## Ag2NiSn [P4/nmm, tetragonal]
PBEsol results
electronic DOS in a window of about ±0.2 eV centered on the Fermi energy: 0.435 states/eV per atom

## TaNb3N4 [P-6m2, hexagonal], +1.5% biaxial strain parallel to (0001)
revPBE results
remark: doubtful
electronic DOS in a window of about ±0.2 eV centered on the Fermi energy: 0.103 states/eV per atom

## CuGaO2 [R3m, rhombohedral], -1.2% biaxial strain parallel to (10-10)
PBE+D3(BJ) results
electronic DOS in a window of about ±0.2 eV centered on the Fermi energy: 0.277 states/eV per atom
avg. Fermi velocity v_F: 1.764 10⁵ m/s

## Pb2SeS [P-4m2], on the lattice of Hg2SeS
LDA results
electronic DOS in a window of about ±0.2 eV centered on the Fermi energy: 0.309 states/eV per atom
avg. Fermi velocity v_F: 4.988 10⁵ m/s

## CuGeO2, 2D sheet, constrained to the CuSnO2 lattice
LDA results
remark: doubtful
electronic DOS in a window of about ±0.2 eV centered on the Fermi energy: 0.229 states/eV per atom

## Fe2Co4AgSi [R-3m]
PBE results
electronic DOS in a window of about ±0.2 eV centered on the Fermi energy: 0.498 states/eV per atom
spin polarisation of the electronic states near the Fermi level: -12.65 %
largest on-site spin moment: 2.785 Bohr magnetons

## HfZrTiN3 [P3m1, trigonal]
PBE results
electronic DOS in a window of about ±0.2 eV centered on the Fermi energy: 0.358 states/eV per atom

## NbMoN2 [P-3m1], +4.5% shear strain between [1-100] and [0001]
TPSS results
electronic DOS in a window of about ±0.2 eV centered on the Fermi energy: 0.390 states/eV per atom

## InGaAl2Se6 [P-3m1, trigonal], +3% biaxial strain parallel to (10-10)
PBEsol+D3(BJ) results
electronic DOS in a window of about ±0.2 eV centered on the Fermi energy: 0.363 states/eV per atom

## Nb2TaRu3 [P4/mmm, tetragonal]
rVV10 results
electronic DOS in a window of about ±0.2 eV centered on the Fermi energy: 1.026 states/eV per atom

## HfTaW2Mo2 [Imm2]
LAK results
electronic DOS in a window of about ±0.2 eV centered on the Fermi energy: 0.429 states/eV per atom

## GaAsS2Se2 [Pm, monoclinic]
PBE+D3(BJ) results
electronic DOS in a window of about ±0.2 eV centered on the Fermi energy: 0.490 states/eV per atom

## IrNi2Cu2 [R-3m, rhombohedral]
r²SCAN results
electronic DOS in a window of about ±0.2 eV centered on the Fermi energy: 0.943 states/eV per atom

## TiPtSi4 [R-3m, rhombohedral]
PBE results
electronic DOS in a window of about ±0.2 eV centered on the Fermi energy: 0.368 states/eV per atom

## Ta2NbCN2 [Pm, monoclinic], +1.5% biaxial strain parallel to (100)
LDA results
electronic DOS in a window of about ±0.2 eV centered on the Fermi energy: 0.236 states/eV per atom

## LaPt5 [P6/mmm, hexagonal], sheared by +5.4% between the [1-100] and [11-20] axes
PBE+SOC results
remark: doubtful
electronic DOS in a window of about ±0.2 eV centered on the Fermi energy: 0.712 states/eV per atom

## CoNiGeSi [P21], -0.8% biaxial strain in the (001) plane
PBE results
electronic DOS in a window of about ±0.2 eV centered on the Fermi energy: 0.453 states/eV per atom
E_strain: 1.042 meV per atom
average in-plane normal stress (+ tensile, − compressive): -1.876 GPa

## WC-type MoP, +1.2% [11-20] uniaxial strain
PBE results
electronic DOS in a window of about ±0.2 eV centered on the Fermi energy: 0.418 states/eV per atom
avg. Fermi velocity v_F: 5.864 10⁵ m/s
E_strain: 1.695 meV per atom
uniaxial tensile stress (negative in compression): 3.191 GPa

## α-Hf
AM05 results
electronic DOS in a window of about ±0.2 eV centered on the Fermi energy: 0.790 states/eV per atom

## alpha-Co [P6_3/mmc, hexagonal]
LDA results
electronic DOS in a window of about ±0.2 eV centered on the Fermi energy: 0.804 states/eV per atom
avg. Fermi velocity v_F: 3.918 10⁵ m/s
spin polarisation of the electronic states near the Fermi level: -57.17 %
largest on-site spin moment: 1.604 Bohr magnetons
measured: ordered moment = 1.71 μB (powder, for Co)

## SiC [Pmma, orthorhombic]
LDA results
electronic DOS in a window of about ±0.2 eV centered on the Fermi energy: 0.209 states/eV per atom
avg. Fermi velocity v_F: 7.688 10⁵ m/s

## Pd2GeBi [Cm, monoclinic], +1% [100] uniaxial strain
PBE results
electronic DOS in a window of about ±0.2 eV centered on the Fermi energy: 0.356 states/eV per atom
E_strain: 0.306 meV per atom
uniaxial tensile stress (negative in compression): 0.571 GPa

## IrRh2NiAl4 [Pmm2, orthorhombic]
PBE results
electronic DOS in a window of about ±0.2 eV centered on the Fermi energy: 0.416 states/eV per atom

## CoAl4 [C2/m], at 10 GPa
PBE results
electronic DOS in a window of about ±0.2 eV centered on the Fermi energy: 0.404 states/eV per atom